DFT results

Crystal, Space group, Case, measured, Theory, Remark, Result
HfV11O30, Pm, -, -, r2SCAN+U, the magnetic order is undecided, largest atomic moment 0.75 μB; magnetisation 0.02 T; lead of parallel spins over the best other order 0.0 meV per magnetic atom
L12 Ni3Ge, -, -, -, r2SCAN, -, volume 11.0 Å³/atom
In3RhO6, Ia-3, -, -, HSE06, -, calculated least direct gap 2.49 eV; calculated band gap with spin-orbit coupling 2.27 eV
Rb3Ta3W13S32, #187, -, -, "derived from HSE06, and from the study of doping limits (r2SCAN+rVV10, against HSE06's band edges)", -, span between the two doping limits 0.47 eV
Ba6OSe2F6, #162, -, -, r2SCAN, -, formation energy -3.43 eV/atom
Li2HgSiO4, #31, -, -, r2SCAN, -, electronic permittivity by r2SCAN 3.60
NiTi11O24, #65, "(1 0 0) face, on: anion", -, r2SCAN+U, -, adsorption energy of H on an anion -2.79 eV
Sc6RuTe2, #189, (11-20) face, -, LDA, -, surface energy 1.11 J/m2
Bi16Ge2Si10O47(O2), P1, -, -, r2SCAN, -, hole self-trapping energy 1.50 eV; depth of the self-trapped hole's level 3.03 eV
TaNb2AuC2S, #160, -, -, "r2SCAN, harmonic", -, "lowest optical phonon at Γ (negative if imaginary) by r2SCAN 58 cm⁻¹; highest phonon at Γ without the LO shift by r2SCAN 628 cm⁻¹; lowest phonon among the waves that double the cell (negative if imaginary) by r2SCAN 25 cm⁻¹; most imaginary phonon (negative, or 0 if there is none) by r2SCAN 0 cm⁻¹; top of the phonon spectrum by r2SCAN 662 cm⁻¹; mean phonon frequency by r2SCAN 305 cm⁻¹"
wurtzite-kesterite Ag2ZnSiS4, -, (1 0 1) face, -, r2SCAN, -, surface energy 0.45 J/m2
MnCoPdSn, #216, -, -, r2SCAN, -, shear modulus 58 GPa; Young's modulus 154 GPa
Sb9Te, #166, -, -, r2SCAN+D4, -, formation energy 0.00 eV/atom
CsLiCdSe2, #119, -, -, HSE06, -, calculated least direct gap 2.67 eV; calculated band gap with spin-orbit coupling 2.55 eV
BiSe2, P-3m1, (01-12) surface, -, r2SCAN+rVV10, -, surface energy 0.20 J/m2
Nb3MoInB4, #71, -, -, r2SCAN+rVV10, -, volume 12.7 Å³/atom
Sr8Al12SbO24I, P-43m, -, -, HSE06, -, calculated band gap 2.32 eV
CsBaPtAu, #59, -, -, r2SCAN, -, density 8.07 g/cm³; energy above competing phases 77 meV/atom; cohesive energy 3.51 eV/atom
indium monosulfide (InS), #8, -, InS (Pnnm): volume = 23.29 Å³/atom (diffraction), r2SCAN+rVV10, -, volume 26.2 Å³/atom
ScNi4Zn, F-43m, -, -, r2SCAN, -, magnetic moment 0.00 μB/atom
Ga7As3O18, #10, -, -, HSE06, -, calculated band gap 2.16 eV
Ca6Cd2As2S5, #166, -, -, an optimally tuned hybrid with spin-orbit coupling, -, calculated band gap 1.79 eV
Hf3Ti3C2N3, P1, -, -, r2SCAN, -, shear modulus 154 GPa; Young's modulus 376 GPa
MoIr2, #63, -, -, r2SCAN, -, shear modulus 205 GPa; Young's modulus 517 GPa